GLLB-SC run on zincblende gallium monoarsenide finished: theoretical direct band gap = 0.865 eV [lab value: band gap = 1.35 eV (direct)]
PBEsol run on trigonal ordered In0.5Ga0.5P [P3m1], +1.2% strain applied along the [0001] axis finished: aggregate shear-wave velocity VS = 2.965 km/s, θD^el = 346.2 K
LDA run on LuAuSn [F-43m] (remark: doubtful: so small a gap may close between the k-points) finished: theoretical energy gap = 0.0 eV
PBEsol run on Al2PSb [P-4m2], at 1 GPa finished: lattice constant a = 4.087 angstrom, lattice constant c = 5.795 angstrom, ρ = 3.545 g/cm3, nearest-neighbor distance averaged over all atoms = 2.460 angstrom, minimum first-shell distance around Al = 2.412 angstrom, longest Al bond length in the first coordination shell = 2.606 angstrom
HSE06@PBE run on rocksalt sodium bromide, -2% strain applied along the [001] axis finished: theoretical energy gap = 5.3 eV [lab value: unstrained NaBr (Fm-3m): band gap = 7.7 eV (single crystal)]
PET-OMAD-S (machine-learned potential) run on trigonal ordered Cd0.5Zn0.5Se [P3m1] (remark: without LO-TO splitting) finished: highest-frequency Γ mode without LO–TO splitting = 208 cm^-1
PET-OMat-S (machine-learned potential) run on B3 beryllium telluride finished: atomic volume = 23 Å³/atom
r2SCAN run on cubic NaAg2 [Fd-3m] finished: atomic volume = 21 Å³/atom [lab value: volume = 20.72 Å³/atom (diffraction)]
PBEsol0 run on antifluorite dirubidium sulfide finished: theoretical direct band gap = 3.973 eV
r2SCAN run on hexagonal ordered Zr0.5Hf0.5C [P-6m2] finished: electrical resistivity at 300 K = 16 μΩ·cm
PBEsol run on tetragonal NbCoCuAl [P4mm] finished: atomic volume = 13 Å³/atom
PBEsol run on tetragonal silicon(IV) sulfide (SiS2) [P41212] finished: stiffness matrix element C13 = 17.04 GPa, stiffness matrix element C33 = 33.33 GPa, stiffness matrix element C44 = 34.07 GPa, Poisson's ratio (Voigt–Reuss–Hill average) = 0.185, longitudinal wave velocity of the polycrystalline aggregate = 4.778 km/s, aggregate shear-wave velocity VS = 2.969 km/s